Simulation summary

Q: What does PBEsol give for Mg7SSe6 [Imm2]?
A: The volume is 25.6 Å^3/atom.

Q: What does PBE+D3(BJ) give for ordered W0.75Mo0.25Se2 [Pmm2] (-1% biaxial strain in the (010) plane)?
A: The distance from molybdenum to the furthest atom in its first coordination sphere is 2.525 Å and the ε_⊥ (normal to the (010) plane) is 0.394 %.

Q: What does rigid-ion Morse (force field) give for BaSrTi2O6 [P4/mmm] (+1% uniaxial strain along [110])?
A: The volume is 12.5 Å^3/atom.

Experiment gives Ta (bcc, Im-3m) at ambient pressure a bulk modulus of 196.3 GPa (polycrystal, 298 K).
Task: estimate the r2SCAN result for Ta [Im-3m] (at 2 GPa).
Answer: bulk modulus K 212 GPa

Experiment gives KCrO2 (R-3m) a volume of 11.97 Å³/atom (diffraction).
Q: What does PBEsol give for O3-type KCrO2 (remark: not the ground state)?
A: The volume is 11.9 Å^3/atom.

Task: estimate the LDA result for a two-dimensional structure of CdTeMoO6 (+1% biaxial strain in its plane) (remark: doubtful).
Answer: direction-averaged hole mass m_h (harmonic mean) 2.464 m₀

Task: estimate the LDA result for PbCdSe2 [P-6m2].
Answer: volume 31.4 Å^3/atom

Task: estimate the r2SCAN+D3(BJ) result for NaHTi2O5 [Cm].
Answer: E_form -2.64 eV/atom

Measurements on CuMnAs (tetragonal Cu2Sb type, P4/nmm) find an ordered moment of 3.6 μB (film, for Mn, 300 K, neutron diffraction).
Q: What does r2SCAN+rVV10 give for tetragonal CuMnAs?
A: The average DOS within approximately ±0.2 eV of the Fermi level is 0.203 states/eV per atom and the maximum local spin moment is 3.877 μ_B.

Task: estimate the r2SCAN result for Ga2NP [P3m1].
Answer: E_form -0.31 eV/atom

Q: What does LDA give for a sheet of Ga4TeSeS2 (+1% biaxial strain in its plane)?
A: The theoretical bandgap is 1.30 eV.

Task: estimate the CHGNet 0.3.0 (machine-learned potential) result for NbTi3O8 [C222] (+1.5% shear strain between [100] and [010]).
Answer: strain-induced change in total energy 0.120 meV per atom and tangential stress 0.221 GPa

Task: estimate the GFN1-xTB (tight binding) result for ordered Sn0.125Si0.875 [R3] (-4.5% biaxial strain in the (11-20) plane, other dimensions held).
Answer: strain-induced change in total energy 57.00 meV per atom and avg. in-plane stress (+ = tension) -10.60 GPa

Q: What does vdW-DF2 give for YAu2Si2 [I4/mmm]?
A: The average DOS within approximately ±0.2 eV of the Fermi level is 0.243 states/eV per atom.

Task: estimate the LDA result for CuSnO2 [I4mm].
Answer: bulk modulus K 101 GPa

Task: estimate the PBEsol result for Sc2InAlN4 [P2/m] (remark: doubtful).
Answer: direction-averaged hole mass m_h (harmonic mean) 0.449 m₀